Computed values

- Zn2AlO2(BO3) (space group Pbam), (101) face: r²SCAN specific surface energy 1.10 J m⁻²
- 3R-TaS2: optB88-vdW average volume per atom 19.8 Å³ per atom [expt.: TaS2 (Fmm2): volume 35.06 Å³/atom (diffraction)]
- Rh3ZnGeTe (space group P4/nmm): r²SCAN magnetic moment 0.00 μB per atom
- Ti6RhGa (space group P-6m2): r²SCAN average volume per atom 16.2 Å³ per atom